HSE predicts that Ba2Th3O8 (P-1) has an energy of formation of -3.50 eV per atom.
HSEsol predicts that ordered CsCuMg0.5Zn0.5Te2 (C222) has an energy of formation of -0.81 eV per atom.
r²SCAN gives NaSr2Y2Os6Si6 (I4/mmm) an energy of formation of -0.63 eV per atom.
r²SCAN gives Ti2AgO (P-3m1) an energy of formation of -1.37 eV per atom.
GGA-PBEsol gives Cr3Pt2N2 (P-3m1) an energy of formation of -0.54 eV per atom.
In experiments on In2O3 (Ia-3), the formation enthalpy is -1.919 eV/atom (298 K, Kubaschewski thermochemical tables). r2SCAN+U gives bixbyite In2O3 (Ia-3) an energy of formation of -1.94 eV per atom.
r²SCAN gives Ni4Fe2MnTiSb4 (P-42m) an energy of formation of -0.29 eV per atom.
r²SCAN gives Ru2LaB2 (Fddd) an energy of formation of -0.60 eV per atom.